PET-OMat-S (machine-learned potential) gives CrN (I4/mmm) (+3.6% shear strain between [100] and [001]) an elastic strain energy of 3.621 meV per atom and a shear stress τ of 3.590 GPa.
GGA-PBEsol gives Ba₃SnS₅ (I4/mcm, #140) (biaxial ε∥ = +3%, (001) plane) a directionally averaged hole effective mass (harmonic mean) of 0.713 m_0, an elastic strain energy of 7.349 meV per atom and a direction-averaged in-plane stress σip (positive for tension) of 1.372 GPa.
GGA-PBEsol predicts that ordered PbGe₀.₅Si₂.₅ (Cm, #8) has a cell volume per atom of 24.4 Å3/atom.
When unstrained Sn (I41/amd) is measured, the volume is 27.06 Å³/atom (298 K, diffraction). PET-OMat-S (machine-learned potential) gives β-Sn (I41/amd) (+1% biaxial strain in the (001) plane) a cell volume per atom of 29.0 Å3/atom.
GGA-PBE predicts that AlTaO₄ (I4₁md, #109) has a calculated VBM–CBM gap of 2.62 eV.
Experimentally, NaF (Fm-3m) has a band gap of 11.5 eV. GW (G0W0 from PBE) predicts that rock-salt NaF (Fm-3m) has a calculated VBM–CBM gap of 10.84 eV.
GGA-PBE predicts that 4H-ZnS ((0001) biaxial strain, ε∥ = -4.5%, ε⊥ = 0) has an elastic strain energy of 48.65 meV per atom and a direction-averaged in-plane stress σip (positive for tension) of -9.147 GPa.
rev-vdW-DF2 gives SnSeTe (P6̄m2, #187) a calculated VBM–CBM gap of 0.00 eV.
r2SCAN+SOC predicts that BaCaTi2O6 (Fm-3m) has a cell volume per atom of 12.1 Å3/atom.
SevenNet-0 (machine-learned potential) predicts that Ba₂RuTaO₆ (P4/mmm, #123) (biaxial ε∥ = +2.4%, (001) plane) has a cell volume per atom of 14.3 Å3/atom.
GGA-PBE gives a two-dimensional structure of ordered In₀.₅Ga₀.₅Te an avg. NN distance rNN of 2.717 Å, a z_max − z_min of the atomic positions of 5.324 Å, a lattice parameter a of 4.239 Å and a mean distance between the tellurium site and the 3 closest atoms of 2.793 Å.
GGA-PBEsol gives Sc₂In₃AlN₆ (Pmm2, #25) (at p = 2 GPa) a directionally averaged hole effective mass (harmonic mean) of 0.474 m_0.
r²SCAN gives CdSnO3 (R3m) a formation energy per atom of -1.39 eV atom⁻¹.
GGA-PBEsol predicts that RuCo₂Cu (Imm2, #44) (-4.5% axial strain along [010] at fixed cross-section) has a density of states N(E) averaged over approximately EF ± 0.2 eV of 1.268 states/eV per atom, a Fermi-surface average of vF of 2.121 10⁵ m/s, a spin polarisation near the Fermi level of -5.21 %, a largest local magnetic moment (spin contribution) of 1.079 μ_B and a uniaxial stress σ (positive in tension) of -20.71 GPa.
GGA-PBE predicts that TlGaSb₂ (P4/mmm, #123) (in the TlGaBi₂ lattice) (remark: doubtful) has a Fermi-surface average of vF of 8.326 10⁵ m/s.
In the lab, Bi2Se3 (R-3m) shows a volume of 28.38 Å³/atom (diffraction). PBE+D3 predicts that rhombohedral Bi2Se3 (R-3m) has a cell volume per atom of 29.0 Å3/atom.
SCAN gives TiMoCN (Cm, #8) (remark: doubtful: it includes the strain energy of another functional's geometry) a formation energy per atom of -0.65 eV atom⁻¹.
MACE-MPA-0 (machine-learned potential) gives WMoGeSi3 (P4mm) (+2% biaxial strain in the (001) plane) an elastic strain energy of 18.16 meV per atom and a direction-averaged in-plane stress σip (positive for tension) of 9.923 GPa.
vdW-DF-cx gives Ba₂S₃ (I4₁md, #109) a calculated minimum direct band gap of 1.294 eV.
In experiments on ZnO (wurtzite, P63mc), the band gap is 3.4 eV (300 K). HSE06@PBE predicts that rock-salt ZnO (Fm3̄m, #225) has a calculated VBM–CBM gap of 2.44 eV.
GFN1-xTB (tight binding) predicts that Ga₂Al₂As₃Bi (Pm, #6) has a cell volume per atom of 26.4 Å3/atom.
When Nb (Im-3m) is measured, the volume is 18.56 Å³/atom (diffraction). rev-vdW-DF2 gives omega-Nb (P6/mmm, #191) a cell volume per atom of 18.4 Å3/atom.
LDA gives a sheet of BiSbGa2Te6 (+1.5% biaxial strain in its plane) a directionally averaged hole effective mass (harmonic mean) of 0.873 m_0.
rigid-ion Morse (force field) predicts that GeSi3O8 (P312) has a ΔE relative to the P3 configuration of -0.872 meV per atom.